DFT results

YSc4N5 in R-3m, #166 (uniaxial [0001] strain of +0.5%) was studied in DFT-PBEsol, where its E_strained − E_unstrained equals 0.311 meV/atom and its uniaxial tensile stress (negative in compression) equals 1.885 GPa. Within revTPSS, Ba2RuTaO6 in P4/mmm, #123 is found to have a total magnetic moment per atom of 0.11 μ_B/atom. Heusler Co2MnSi in Fm-3m was studied in MACE-MPA-0 (machine-learned potential) (remark: without LO-TO splitting), where its ω_max(Γ) equals 315 cm⁻¹. Sn4GeSe10 in P-3m1, #164 (uniaxial [1-100] strain of -1.2%) was studied in MACE-MPA-0+D3(BJ) (machine-learned potential), where its E_strained − E_unstrained equals 0.826 meV/atom and its uniaxial tensile stress (negative in compression) equals -0.889 GPa. orthorhombic lanthanum orthotantalate (under 6 GPa) was studied in DFT-PBEsol, where its cell volume per atom equals 12.9 Å³ per atom. As measured, LaTaO4 (Cmc21) at ambient pressure has a volume of 13.70 Å³/atom (diffraction). LaKO2 in P63/mmc, #194 (under 1.5 GPa) was studied in PET-OMAD-S+D3(BJ) (machine-learned potential), where its cell volume per atom equals 20.7 Å³ per atom. As measured, LaKO2 (R-3m) at ambient pressure has a volume of 18.49 Å³/atom (diffraction). Within DFT (LDA), Si3C in P3m1, #156 is found to have a near-Fermi-level density of states (DOS, window half-width ≈ 0.2 eV) of 0.249 states/eV per atom and a ⟨vF⟩ of 5.607 10⁵ m/s. A 2D sheet of Mo2Se3Te was studied in DFT-PBE, where its harmonic average of the effective mass of holes over crystal directions equals 0.676 mₑ.